DFT results

With DFT (PBE), we obtain for B4 Ga1 P5 [Cm] a lattice constant a of 11.08 Å, a lattice constant b of 3.324 Å and a lattice constant c of 8.223 Å. Measurements on Mg (phase not stated) find a density of 1.74 g/cm³ (hexagonal). Calculations on bcc Mg with DFT (PBEsol) yield a lattice constant a of 3.555 Å, a density of 1.797 g/cm³, a mean distance to the nearest neighbour of 3.078 Å and a mean distance from Mg to its 8 nearest neighbours of 3.078 Å. Calculations on an In substitutional on Pb (In$_\text{Pb}$) in Cd1 Pb1 Te2 [R-3m] (1 out of 7) with DFT (LDA) yield a lattice constant a of 4.338 Å, a lattice constant c of 21.20 Å, a mean distance from the doped site to its 6 nearest neighbours of 3.084 Å and a change in volume per atom of -1.062 %. Calculations on TaWCo6 [P-6m2] (under +0.75% of biaxial strain in the (0001) plane) with DFT (LDA) yield a lattice constant a of 5.070 Å and a lattice constant c of 4.015 Å. Calculations on Al4 Cu1 Ru1 [P4/nmm] with DFT (PBE) yield a lattice constant a of 4.128 Å and a lattice constant c of 11.66 Å. With DFT (PBEsol), we obtain for Ga1 In3 P4 [R3m] a lattice constant a of 4.081 Å, a lattice constant c of 40.08 Å, a density of 4.636 g/cm³, a mean distance to the nearest neighbour of 2.471 Å and a shortest distance between two atoms of 2.354 Å. Calculations on Co2NiSi6 [I4/mmm] with DFT (PBE) yield a lattice constant a of 3.797 Å, a lattice constant c of 16.13 Å, a density of 4.926 g/cm³, a mean distance to the nearest neighbour of 2.313 Å and a shortest distance between two atoms of 2.301 Å. With DFT (PBEsol), we obtain for Zr substituting for Ga in Ga2AlN3 [Immm] (1 in 10) a lattice constant a of 2.985 Å, a lattice constant b of 4.208 Å, a lattice constant c of 9.004 Å, a mean distance from the doped site to its 6 nearest neighbours of 2.172 Å and a change in volume per atom of 4.160 %. Measurements on As2 Ca1 O6 (P-31m) find a = 4.826, c = 5.082 Å (powder X-ray diffraction). With DFT (r2SCAN), we obtain for As2 Ca1 O6 [P-31m] a lattice constant a of 4.848 Å and a lattice constant c of 5.106 Å. With PBE+D3(BJ), we obtain for BiInSe3 [R3m] a lattice constant a of 4.058 Å, a lattice constant c of 27.99 Å, a density of 6.998 g/cm³, a mean distance to the nearest neighbour of 2.797 Å and a mean spacing of the layers of 9.329 Å. With DFT (PBE), we obtain for an O substitutional on N (O$_\text{N}$) in C1 Hf1 N1 Sc1 [R3m] (O doping level: 25%) a lattice constant a of 3.250 Å, a lattice constant c of 15.93 Å, a mean distance from the doped site to its 6 nearest neighbours of 2.333 Å and a change in volume per atom of -0.086 %. Calculations on As1 Ga1 In1 Sb1 [R3m] with DFT (PBE) yield a lattice constant a of 4.381 Å, a lattice constant c of 21.66 Å, a density of 5.277 g/cm³, a mean distance to the nearest neighbour of 2.652 Å and a shortest distance between two atoms of 2.627 Å.